{"compound": "Rb2AgAuH6", "space_group": "I4/mmm", "system": "Pb substituting for Au, 1 in 4", "method": "DFT-r2SCAN", "lattice constant a [Å]": 6.019, "lattice constant c [Å]": 8.762, "mean distance from the doped site to its 4 nearest neighbours [Å]": 2.374, "change in volume per atom [%]": -1.679}
{"compound": "tetragonal GeMnSc", "space_group": "#139", "method": "DFT-PBEsol", "lattice constant a [Å]": 3.783, "lattice constant c [Å]": 13.39, "density [g/cm³]": 5.981, "mean distance to the nearest neighbour [Å]": 2.570, "shortest distance between two atoms [Å]": 2.487}
{"compound": "hexagonal Ag5Eu", "space_group": "#191", "method": "DFT-PBEsol", "lattice constant a [Å]": 5.549, "lattice constant c [Å]": 4.580, "experiment": "a = 5.62, c = 4.644 Å (diffraction)"}
{"compound": "monoclinic Al2AsGa2Sb3", "space_group": "#8", "system": "point defect Bi(Sb) (site 4 of 6), 1 in every 18 substituted", "method": "DFT-r2SCAN", "lattice constant a [Å]": 7.414, "lattice constant b [Å]": 4.286, "lattice constant c [Å]": 28.05, "mean distance from the doped site to its 4 nearest neighbours [Å]": 2.701, "change in volume per atom [%]": 0.400}
{"compound": "hexagonal Hf5Sn4", "space_group": "#193", "method": "DFT-r2SCAN", "lattice constant a [Å]": 8.725, "lattice constant c [Å]": 5.890}
{"compound": "hcp Al", "system": "point defect Pb(Al), 1 in every 48 substituted", "method": "DFT-r2SCAN", "lattice constant a [Å]": 2.835, "lattice constant c [Å]": 4.711, "mean distance from the doped site to its 12 nearest neighbours [Å]": 2.967, "change in volume per atom [%]": 2.387}
{"compound": "CuAu-ordered AlCuSe2", "system": "point defect Ni(Cu), 1 in every 8 substituted", "method": "r²SCAN+D3(BJ)", "lattice constant a [Å]": 3.845, "lattice constant c [Å]": 5.672, "mean distance from the doped site to its 8 nearest neighbours [Å]": 2.554, "change in volume per atom [%]": -0.591}
{"compound": "rhombohedral Al3HfNi4", "space_group": "#166", "system": "point defect Ge(Al) (8-fold site), 1 in every 12 substituted", "method": "DFT-r2SCAN", "lattice constant a [Å]": 4.141, "lattice constant c [Å]": 20.80, "mean distance from the doped site to its 8 nearest neighbours [Å]": 2.473, "change in volume per atom [%]": 0.291}
{"compound": "tetragonal CuIn3Sr", "space_group": "#107", "method": "DFT-r2SCAN", "remark": "doubtful: the k-mesh, or the interpolation on it, may be too coarse", "lattice constant a [Å]": 4.564, "lattice constant c [Å]": 11.93}
{"compound": "rhombohedral Al2C5Si2Zr2", "space_group": "#166", "method": "DFT-r2SCAN", "lattice constant a [Å]": 3.281, "lattice constant c [Å]": 40.61}
{"compound": "Zn5Se2Te3", "space_group": "Imm2", "method": "DFT-HSE06", "lattice constant a [Å]": 4.225, "lattice constant b [Å]": 21.14, "lattice constant c [Å]": 5.947, "density [g/cm³]": 5.423, "mean distance to the nearest neighbour [Å]": 2.542, "shortest distance between two atoms [Å]": 2.480}
{"compound": "Zr6CN", "space_group": "P-31c", "method": "DFT-r2SCAN", "lattice constant a [Å]": 5.714, "lattice constant c [Å]": 10.59}
{"compound": "orthorhombic ErZn2", "space_group": "#74", "method": "DFT-PBEsol", "lattice constant a [Å]": 4.428, "lattice constant b [Å]": 7.016, "lattice constant c [Å]": 7.422, "density [g/cm³]": 8.586, "mean distance to the nearest neighbour [Å]": 2.706, "shortest distance between two atoms [Å]": 2.546}
{"compound": "Y2C", "system": "(001) film, about 8 Å thick", "method": "DFT-PBEsol", "lattice constant a [Å]": 7.219, "lattice constant b [Å]": 7.219, "mean distance to the nearest neighbour [Å]": 2.379, "height between the outermost atoms [Å]": 5.224}
{"compound": "tetragonal Li2RaS4Si", "space_group": "#121", "method": "DFT-r2SCAN", "lattice constant a [Å]": 6.649, "lattice constant c [Å]": 8.285}
{"compound": "HgZn5Te6", "space_group": "P3m1", "method": "DFT-r2SCAN", "lattice constant a [Å]": 4.372, "lattice constant c [Å]": 21.49}